| formula | space group | system | measured | functional | remark | result |
|---|---|---|---|---|---|---|
| Al₂GaInN₄ | P4̄m2, no. 115 | - | - | MACE-MPA-0+D3(BJ) (machine-learned potential) | - | C44 129.1 GPa; isotropic Poisson ratio (VRH) 0.283; empirically estimated Vickers hardness 13.73 GPa; isotropic aggregate V_P 7.604 km s⁻¹; v_t (polycrystal) 4.186 km s⁻¹; θ_D from the mean sound velocity 610.5 K |
| AlCo₂Ir | P4/mmm, no. 123 | - | - | SevenNet-0 (machine-learned potential) | doubtful: it relaxed to a cell whose proportions differ from the given one's by over 8% | C44 111.4 GPa; isotropic Poisson ratio (VRH) 0.367; isotropic aggregate V_P 5.447 km s⁻¹; v_t (polycrystal) 2.495 km s⁻¹; θ_D from the mean sound velocity 362.8 K |
| In₃PAsSb | P3m1, no. 156 | - | - | PET-OMAD-S (machine-learned potential) | - | C44 20.05 GPa; isotropic Poisson ratio (VRH) 0.309; empirically estimated Vickers hardness 3.411 GPa; isotropic aggregate V_P 3.884 km s⁻¹; v_t (polycrystal) 2.043 km s⁻¹; θ_D from the mean sound velocity 220.7 K |
| Al₆WTi | P4/mmm, no. 123 | - | - | EAM (force field) | doubtful: it relaxed to a cell whose proportions differ from the given one's by over 8% | C44 32.21 GPa; isotropic Poisson ratio (VRH) 0.361; isotropic aggregate V_P 4.891 km s⁻¹; v_t (polycrystal) 2.278 km s⁻¹; θ_D from the mean sound velocity 297.9 K |
| Sn₃CGe₂ | P3m1, no. 156 | - | - | PET-OMat-S (machine-learned potential) | - | C44 27.12 GPa |
| Cd3SSeTe | P3m1 | - | - | PW91 | - | C44 12.62 GPa; isotropic Poisson ratio (VRH) 0.371; isotropic aggregate V_P 3.501 km s⁻¹; v_t (polycrystal) 1.587 km s⁻¹; θ_D from the mean sound velocity 170.3 K |
| Ca₃Ag₃P₂Bi | P6̄, no. 174 | - | - | DFT (PBE) | doubtful | C44 32.66 GPa; isotropic Poisson ratio (VRH) 0.268; isotropic aggregate V_P 4.129 km s⁻¹; v_t (polycrystal) 2.323 km s⁻¹; θ_D from the mean sound velocity 273.0 K |
| MgB2ZrO6 | R-3 | - | - | MACE-MPA-0 (machine-learned potential) | - | C44 59.66 GPa; isotropic Poisson ratio (VRH) 0.267; isotropic aggregate V_P 7.783 km s⁻¹; v_t (polycrystal) 4.391 km s⁻¹; θ_D from the mean sound velocity 668.3 K |
| 2H-Ge | - | - | Ge (Fd-3m): Poisson's ratio 0.207 (isotropic average of measured elastic constants), microindentation hardness 7.644 GPa, longitudinal speed of sound 5.18 km/s (293 K), transverse speed of sound 3.26 km/s; Ge (phase not stated): Debye temperature 366 K (1 to 4 K, calorimetric) | CHGNet 0.3.0 (machine-learned potential) | - | C44 5.76 GPa; isotropic Poisson ratio (VRH) 0.473; empirically estimated Vickers hardness 0.434 GPa; isotropic aggregate V_P 3.317 km s⁻¹; v_t (polycrystal) 0.754 km s⁻¹; θ_D from the mean sound velocity 89.09 K |
| IrAl | Pm-3m | on the lattice of CoAl | - | DFT (PBE) | - | C44 246.1 GPa |
| HfCdO₂Se | P4/mmm, no. 123 | - | - | PET-OMat-S (machine-learned potential) | - | C44 20.38 GPa; isotropic Poisson ratio (VRH) 0.284; isotropic aggregate V_P 4.764 km s⁻¹; v_t (polycrystal) 2.616 km s⁻¹; θ_D from the mean sound velocity 329.3 K |
| In₂Ga₃Sb₅ | R3m, no. 160 | - | - | PET-OMAD-S (machine-learned potential) | - | C44 19.92 GPa |
| Al2NAs | P3m1 | - | - | PET-OMAD-S (machine-learned potential) | - | C44 33.92 GPa; isotropic Poisson ratio (VRH) 0.357; empirically estimated Vickers hardness 4.726 GPa; isotropic aggregate V_P 6.149 km s⁻¹; v_t (polycrystal) 2.901 km s⁻¹; θ_D from the mean sound velocity 386.1 K |
| Al₃In₂P₂As₃ | R3m, no. 160 | - | - | GFN1-xTB (tight binding) | - | C44 4.48 GPa; isotropic Poisson ratio (VRH) 0.405; empirically estimated Vickers hardness 1.964 GPa |
| Hg₂Cd₃Te₅ | R3m, no. 160 | - | - | Stillinger-Weber (force field) | - | C44 15.91 GPa; isotropic Poisson ratio (VRH) 0.318; isotropic aggregate V_P 3.127 km s⁻¹; v_t (polycrystal) 1.615 km s⁻¹; θ_D from the mean sound velocity 166.4 K |
| Ti₂HfPb₃O₉ | P3̄m1, no. 164 | - | - | MACE-MPA-0 (machine-learned potential) | - | C44 72.16 GPa; isotropic Poisson ratio (VRH) 0.251; isotropic aggregate V_P 5.157 km s⁻¹; v_t (polycrystal) 2.975 km s⁻¹; θ_D from the mean sound velocity 415.1 K |
| PbNbBa₂O₆ | P4/mmm, no. 123 | - | - | MACE-MPA-0 (machine-learned potential) | - | C44 42.16 GPa; isotropic Poisson ratio (VRH) 0.283; isotropic aggregate V_P 5.169 km s⁻¹; v_t (polycrystal) 2.843 km s⁻¹; θ_D from the mean sound velocity 373.0 K |
| Ru | Fm3̄m, no. 225 | - | Ru (P63/mmc): longitudinal speed of sound 6530 m/s, Debye temperature 600 K (0 K); Ru (hcp, P63/mmc): Poisson's ratio 0.251, transverse speed of sound 3.74 km/s | DFT (PBEsol) | - | C44 271.8 GPa; isotropic Poisson ratio (VRH) 0.252; isotropic aggregate V_P 7.014 km s⁻¹; v_t (polycrystal) 4.039 km s⁻¹; θ_D from the mean sound velocity 562.5 K |
| AgLa | Pm3̄m, no. 221 | - | C44 20.9 GPa (270 K, elastic constant measurement) | DFT (PBEsol) | - | C44 23.93 GPa; orientationally averaged unscreened plasma frequency 5.235 eV; direction-averaged ρλ 10.15 10⁻¹⁶ Ω m²; isotropic Poisson ratio (VRH) 0.389; isotropic aggregate V_P 3.156 km s⁻¹; v_t (polycrystal) 1.347 km s⁻¹ |
| Al₂InNP₂ | P3m1, no. 156 | - | - | PET-MAD-S 1.6+D3(BJ) (machine-learned potential) | - | C44 40.65 GPa; isotropic Poisson ratio (VRH) 0.318; empirically estimated Vickers hardness 5.895 GPa; isotropic aggregate V_P 6.303 km s⁻¹; v_t (polycrystal) 3.254 km s⁻¹; θ_D from the mean sound velocity 411.1 K |
| tetragonal GaAgS₂ | - | - | C44 24.1 GPa (chalcopyrite, Brillouin scattering), Poisson's ratio 0.37, Debye temperature 255 K (T -> 0 K) | PET-OMat-S (machine-learned potential) | - | C44 26.15 GPa; isotropic Poisson ratio (VRH) 0.349; isotropic aggregate V_P 4.386 km s⁻¹; v_t (polycrystal) 2.111 km s⁻¹; θ_D from the mean sound velocity 251.7 K |
| Ta4Ag | I4/mmm | - | - | SevenNet-l3i5 (machine-learned potential) | doubtful: it relaxed to a cell whose proportions differ from the given one's by over 8% | C44 59.90 GPa |
| Bi₃Al₂In | P3m1, no. 156 | - | - | DFT (PBEsol) | - | C44 17.03 GPa; isotropic Poisson ratio (VRH) 0.300; isotropic aggregate V_P 3.165 km s⁻¹; v_t (polycrystal) 1.690 km s⁻¹; θ_D from the mean sound velocity 173.7 K |
| La2CrAlO6 | R-3 | - | - | PET-OMat-S (machine-learned potential) | - | C44 97.61 GPa |
| CdZr₄GeC₂ | P6̄m2, no. 187 | - | - | PET-MAD-S 1.6 (machine-learned potential) | - | C44 38.20 GPa |
| Zn₅CdMg₂Te₈ | R3m, no. 160 | - | - | PET-OMat-S (machine-learned potential) | - | C44 14.07 GPa; isotropic Poisson ratio (VRH) 0.310; isotropic aggregate V_P 3.526 km s⁻¹; v_t (polycrystal) 1.850 km s⁻¹; θ_D from the mean sound velocity 194.8 K |
| Li2TaAsO6 | R-3 | - | - | PET-OMat-S (machine-learned potential) | - | C44 135.0 GPa; isotropic Poisson ratio (VRH) 0.216; isotropic aggregate V_P 7.112 km s⁻¹; v_t (polycrystal) 4.278 km s⁻¹; θ_D from the mean sound velocity 656.4 K |
| Zn₄Mg₂S₅Se | P3m1, no. 156 | - | - | PET-OMat-S (machine-learned potential) | - | C44 21.45 GPa |
| LiNa₄F₅ | I4/mmm, no. 139 | - | - | PET-MAD-S 1.6 (machine-learned potential) | - | C44 29.87 GPa |
| NbHfC₂ | P4/mmm, no. 123 | - | - | MACE-MPA-0 (machine-learned potential) | - | C44 169.3 GPa; isotropic Poisson ratio (VRH) 0.231; isotropic aggregate V_P 7.418 km s⁻¹; v_t (polycrystal) 4.386 km s⁻¹; θ_D from the mean sound velocity 632.3 K |
| TiSiC₂ | R3m, no. 160 | - | - | SevenNet-l3i5 (machine-learned potential) | - | C44 35.53 GPa; isotropic Poisson ratio (VRH) 0.331 |
| ZrHfC₂ | P4/mmm, no. 123 | - | - | MACE-MPA-0 (machine-learned potential) | - | C44 195.7 GPa; isotropic Poisson ratio (VRH) 0.216; isotropic aggregate V_P 7.563 km s⁻¹; v_t (polycrystal) 4.551 km s⁻¹; θ_D from the mean sound velocity 639.1 K |